First-principles data

tetragonal cadmium diphosphide (CdP2) [I4_122, No. 98]
functional: PET-MAD-S 1.6 (machine-learned potential)
volume: 23 Å³ per atom
observed: CdP2 (Pna21): volume = 23.07 Å³/atom (diffraction)